Calculated properties

Task: estimate the DFT (PBEsol) result for a (100) slab of orthorhombic InBAsP (Pmn21) (7.4 Å film).
Answer: surface energy 0.66 J/m2

Q: What does WC give for a (11-20) slab of WC-type vanadium nitride (5.4 Å film)?
A: The density of states within about 0.2 eV of the Fermi level is 0.758 states/eV per atom.

Task: estimate the DFT (PBEsol) result for a (010) slab of orthorhombic In3PAsSb (Imm2) (8.7 Å film).
Answer: surface energy 0.51 J/m2

Q: What does DFT (PBEsol) give for a neutral Au vacancy (next to 3 Ag, 6 Au and 2 In) in Au3AgIn (P3m1) (30-atom cell) (remark: doubtful)?
A: The density of states within about 0.4 eV of the Fermi level is 0.297 states/eV per atom.

Q: What does DFT (PBE) give for tetragonal HfGeSi4N8 (I-4)?
A: The electron effective mass is 0.47 m_e.

Q: What does SevenNet-0 (machine-learned potential) give for orthorhombic ordered Sn0.5Ge0.25Si0.25N (Pma2)?
A: The elastic Debye temperature is 379.5 K.

Task: estimate the PBE+D3(BJ) result for a neutral germanium interstitial in hexagonal SnGe2 (P-6m2) (36-atom cell).
Answer: calculated gap between filled and empty levels 0.000 eV

Q: What does HSE06@PBE give for a (110) slab of ZB indium phosphide (10.5 Å film)?
A: The calculated smallest direct gap is 1.624 eV.
In experiments on bulk InP (cubic (-43m), F-43m), the band gap is 1.35 eV.

Q: What does optB88-vdW give for iodine incorporated on the tellurium sublattice in moncheite (platinum ditelluride) (1 in 18) (remark: doubtful: it includes the strain energy of another functional's geometry)?
A: The substitution energy is 0.13 eV.

Task: estimate the DFT (PBEsol) result for a neutral missing indium atom (next to 1 P and 3 Sb) in rhombohedral ordered In0.75Al0.25P0.5Sb0.5 (R3m) (32-atom cell) (remark: doubtful: the moment doesn't fit the electron count, so bands are partly filled on this k-mesh).
Answer: net spin moment of the cell 0.585 μB and largest spin moment on one atom 0.041 μB

Task: estimate the r2SCAN meta-GGA result for a neutral missing silicon atom (site 2 of 2) in monoclinic ordered Sn0.25Si0.75O2 (C2) (24-atom cell, from the pure elements) (remark: doubtful: it includes the strain energy of another functional's geometry).
Answer: formation energy 16.79 eV

Q: What does DFT (PBEsol) give for a (11-20) slab of trigonal TaCo2Cu (P3m1) (4.0 Å film)?
A: The density of states within about 0.2 eV of the Fermi level is 1.006 states/eV per atom, the spin polarisation near the Fermi level is -34.18 % and the largest spin moment on one atom is 1.839 μB.

Task: estimate the HSE06@PBE result for rhombohedral GaAlS3 (R-3).
Answer: calculated band gap 2.56 eV

Task: estimate the PBE+SOC result for titanium incorporated on the tantalum sublattice in cubic Laves phase TaCr2 (25% Ti).
Answer: density of states within about 0.4 eV of the Fermi level 0.846 states/eV per atom

Task: estimate the DFT (PBEsol) result for orthorhombic Ru (ruthenium) (Cmcm).
Answer: volume 13.3 Å³/atom
When Ru (P63/mmc) is measured, the volume is 13.55 Å³/atom (diffraction).

Task: estimate the HSE06+D4 result for a (010) slab of orthorhombic Cd2SiO4 (cadmium orthosilicate) (Pbam) (9.7 Å film).
Answer: electron affinity 4.11 eV

Task: estimate the MS2 result for the (110) surface of chalcopyrite CuGaSe2 (I-42d) (5.9 Å film) (remark: doubtful: it includes the strain energy of another functional's geometry).
Answer: surface energy 0.33 J/m2

Task: estimate the AM05 result for Nb substituting for W in WMoGe2Si2 (P4mm) (1 in 4).
Answer: density of states within about 0.4 eV of the Fermi level 0.240 states/eV per atom

Task: estimate the SevenNet-0 (machine-learned potential) result for a (110) slab of B2 PdAl (10.8 Å film).
Answer: surface energy 0.98 J/m2

Q: What does TPSS give for a neutral sulfur-on-copper antisite defect (site 2 of 2) in enargite-type copper thiophosphate (32-atom cell)?
A: The net spin moment of the cell is 0.998 μB and the largest spin moment on one atom is 0.228 μB.

Task: estimate the DFT (PBE) result for a neutral Hg-on-Mg antisite (5-fold site) in Mg5Hg3 (P63/mcm) (32-atom cell, Mg-rich).
Answer: formation energy 0.89 eV

Q: What does DFT (PBEsol) give for a (101) slab of tetragonal Ir2Cu (I4/mcm) (8.8 Å film)?
A: The surface energy is 1.68 J/m2.

Task: estimate the DFT-LDA result for oxygen incorporated on the fluorine sublattice (next to 1 Hg) in tetragonal Cs2HgF4 (I4/mmm) (under -1.5% of biaxial strain in the (001) plane (on the ordered crystal's own axes), 1 in 20).
Answer: substitution energy 3.61 eV

Task: estimate the DFT (PBEsol) result for orthorhombic LiB3C3 (Amm2).
Answer: lattice constant b 7.910 Å and lattice constant c 4.776 Å